{"formula": "Mg2Mn3O8", "sg": "#186", "xc": "r2SCAN+U", "ρ [g/cm3]": 4.28, "energy above the convex hull of competing phases [meV atom⁻¹]": 21}
{"formula": "Zr5AgSn3", "sg": "P63/mcm", "case": "(10-10) surface", "xc": "r2SCAN meta-GGA", "surface energy σ [J/m2]": 1.37}
{"formula": "Tl2BaTe2", "sg": "R-3m", "xc": "r2SCAN meta-GGA", "ρ [g/cm3]": 6.71, "energy above the convex hull of competing phases [meV atom⁻¹]": 10, "cohesive energy (E_coh) [eV atom⁻¹]": 3.21}
{"formula": "CuGaTeS", "sg": "#9", "xc": "PBEsol with ACBN0's U's", "average ACBN0 Hubbard U on the p orbitals of the most electronegative anion [eV]": 1.0}
{"formula": "chalcopyrite CdSnSb2(1 0 1) surface", "xc": "r2SCAN meta-GGA", "surface energy σ [J/m2]": 0.50}
{"formula": "Ca2BiMnO6(1 1 0) surface", "sg": "#36", "xc": "r2SCAN meta-GGA", "surface energy σ [J/m2]": 0.70}
{"formula": "CeCrB4", "sg": "#55", "xc": "r2SCAN+DMFT at 600 K with a fixed double counting and no 4f levels on trivalent Ce, paramagnetic", "DMFT spectral gap in the paramagnetic state [eV]": 0.0, "DMFT local moment μ_loc (instantaneous) [μ_B]": 1.98, "long-time μ_loc (DMFT) [μ_B]": 0.40, "lab value": "band gap = 0 eV (metallic, no gap)"}
{"formula": "TcNi(1 0 1) surface", "sg": "#123", "xc": "r2SCAN meta-GGA", "work function Φ [eV]": 5.16}
{"formula": "LiScO2", "sg": "R-3m", "xc": "r2SCAN meta-GGA", "shear modulus [GPa]": 71, "Young's modulus (Y) [GPa]": 177}
{"formula": "Hg3Ga2S6", "sg": "#146", "xc": "r2SCAN+rVV10, Reuss's bound at 300 K", "B_R (300 K, r2SCAN) [GPa]": 40.0}
{"formula": "Mg(OH)F", "sg": "#62", "xc": "r2SCAN meta-GGA", "V/N [Å³ per atom]": 9.0, "lab value": "volume = 9.10 Å³/atom (diffraction)"}
{"formula": "Li2HgSnTe4", "sg": "#121", "xc": "r2SCAN meta-GGA", "shear modulus [GPa]": 11, "Young's modulus (Y) [GPa]": 29}